Q: What does GGA-PBEsol give for WZrN$_2$ (P$\bar{6}$, hexagonal)?
A: The formation energy is -1.19 eV per atom.

Task: estimate the PET-OMat-S (machine-learned potential) result for Ir2CoAl2 (I4/mmm).
Answer: volume 13.9 Å³ per atom

Task: estimate the HSE06+D3 result for chlorothiazide (C$_7$H$_6$ClN$_3$O$_4$S$_2$) (P1, triclinic) (under biaxial strain of +1.5% in the (001) plane).
Answer: calculated band gap 4.57 eV

Q: What does GGA-PBEsol give for Zn$_4$CuBa$_5$ (P4/mmm, tetragonal)?
A: The density of states within about 0.2 eV of the Fermi level is 0.868 states/eV per atom, the shear modulus (Hill average) is 14.60 GPa, the Young's modulus (Hill average) is 36.70 GPa, the elastic constant C11 is 39.03 GPa, the elastic constant C12 is 16.84 GPa and the elastic constant C13 is 18.76 GPa.

Q: What does r²SCAN give for PbFeBa$_2$O$_6$ (Fm$\bar{3}$m, cubic) (under an applied pressure of 12 GPa) (remark: not the ground state)?
A: The density of states within about 0.2 eV of the Fermi level is 0.115 states/eV per atom, the spin polarisation near the Fermi level is 78.83 % and the largest spin moment on one atom is 3.259 μB.

Q: What does SevenNet-l3i5 (machine-learned potential) give for Ti4CoCu3 (I4mm)?
A: The formation energy is -0.19 eV per atom.

Task: estimate the PBEsol+DMFT result for SnAlV$_6$ (Pm$\bar{3}$, cubic).
Answer: largest lasting moment of a d shell in the paramagnet 0.439 μB, largest instantaneous moment of a d shell 1.947 μB and mass enhancement of the quasiparticles 1.430

Task: estimate the Stillinger-Weber (force field) result for Zn$_3$Hg$_4$Te$_7$ (R3m, rhombohedral) (R3m-ordered, unlike-pair fraction 43%).
Answer: energy relative to the R3m order with 29% unlike pairs -0.051 meV/atom

Q: What does PET-OMAD-S (machine-learned potential) give for ZrHf$_3$P$_4$ (P3m1, trigonal)?
A: The lowest optical phonon at the zone centre (negative if imaginary) is 84.09 cm⁻¹.

Task: estimate the HSE result for VMgF$_6$ (C2/m, monoclinic) (C2/m-ordered, unlike-pair fraction 100%).
Answer: calculated band gap 3.22 eV

Q: What does HSE give for Ca$_2$SiSe$_4$ (P2$_1$/m, monoclinic)?
A: The calculated band gap is 2.91 eV.

Task: estimate the rMS-RPBEl result for NiCo$_3$ (P4/mmm, tetragonal).
Answer: density of states within about 0.2 eV of the Fermi level 0.808 states/eV per atom, mean Fermi velocity 3.615 10⁵ m/s, spin polarisation near the Fermi level -65.15 % and largest spin moment on one atom 1.840 μB

Task: estimate the PET-OMat-S+D3(BJ) (machine-learned potential) result for MgCu2SiTe4 (I-42m).
Answer: lowest optical phonon at the zone centre (negative if imaginary) 37.93 cm⁻¹

Task: estimate the MS2 result for Al$_5$InAs$_3$Sb$_3$ (P3m1, trigonal) (remark: doubtful: it includes the strain energy of another functional's geometry).
Answer: formation energy -0.32 eV per atom

Q: What does DFT-LDA give for CrZr$_2$Hf$_2$N$_5$ (Immm, orthorhombic) (non-spin-polarized) (remark: doubtful: it includes the strain energy of another functional's geometry)?
A: The energy relative to the ferromagnetic start is 293.5 meV per Cr atom.

Q: What does HSE06@PBE give for Sn$_5$Ge$_3$O$_8$ (P4mm, tetragonal) (under biaxial strain of +2.4% in the (001) plane)?
A: The calculated band gap is 1.30 eV.

Q: What does WC give for Y$_2$SrS$_3$ (P$\bar{3}$m1, trigonal) (P$\bar{3}$m1 starting geometry (form 1))?
A: The density of states within about 0.4 eV of the Fermi level is 0.359 states/eV per atom.

Q: What does r²SCAN+D3(BJ) give for P (Pa$\bar{3}$, cubic)?
A: The volume is 35.0 Å³ per atom.
When P (Cmce) is measured, the volume is 19.03 Å³/atom (293 K, diffraction).

Task: estimate the PET-OMat-S+D3(BJ) (machine-learned potential) result for kyanite (Al$_2$SiO$_5$).
Answer: volume 9.3 Å³ per atom
As measured, it has a volume of 9.17 Å³/atom (diffraction).

Q: What does DFT-LDA give for MgVN2 (P63/mmc)?
A: The density of states within about 0.2 eV of the Fermi level is 0.602 states/eV per atom, the spin polarisation near the Fermi level is -11.23 % and the largest spin moment on one atom is 0.298 μB.

Q: What does r²SCAN+SOC give for LaMnGe (P4/nmm) (+2% uniaxial strain along [001], other dimensions held)?
A: The magnetic moment is 1.05 μB per atom.

Q: What does OFR2 give for Ni4SnSi3 (Cmm2)?
A: The density of states within about 0.2 eV of the Fermi level is 0.290 states/eV per atom.

Task: estimate the r²SCAN+D3(BJ) result for RhTeBr (C2/m, monoclinic).
Answer: volume 25.0 Å³ per atom

Task: estimate the GGA-PBEsol result for AgHSe (Cc, monoclinic) (remark: without LO-TO splitting).
Answer: highest zone-center phonon 2158 cm⁻¹

Task: estimate the GGA-PBEsol result for TiFeBiSrO$_6$ (R3, rhombohedral) (remark: not the ground state).
Answer: bulk modulus 123 GPa

Q: What does GGA-PBEsol give for lithium niobite (NbLiO$_2$) (uniaxially strained by -3.6% along [11$\bar{2}$0])?
A: The volume is 9.2 Å³ per atom.
Measurements on unstrained NbLiO2 (P63/mmc) find a volume of 9.66 Å³/atom (diffraction).

Q: What does GGA-PBEsol give for Al$_6$Nb (C2/m, monoclinic) (remark: without LO-TO splitting)?
A: The highest zone-center phonon is 335 cm⁻¹.

Q: What does MACE-MPA-0 (machine-learned potential) give for NiCo$_3$Fe (Pmm2, orthorhombic) (remark: not the ground state)?
A: The elastic Debye temperature is 443.8 K.

Task: estimate the SG4 result for MgScRhPt (F-43m).
Answer: calculated band gap 0.00 eV

Q: What does GGA-PBEsol give for Al$_3$CuRh$_4$ (Pmmm, orthorhombic) (under an applied pressure of 3 GPa)?
A: The volume is 12.8 Å³ per atom.

Q: What does DFT-LDA give for InAuGeSe$_2$S$_2$ (C2, monoclinic) (uniaxially strained by -0.8% along [100]) (remark: doubtful)?
A: The hole mass (harmonic mean over directions) is 0.289 m_e.

Task: estimate the evGW@r²SCAN result for Pb$_4$CdS$_5$ (I4/mmm, tetragonal) (uniaxially strained by -2% along [100]).
Answer: calculated smallest direct gap 1.286 eV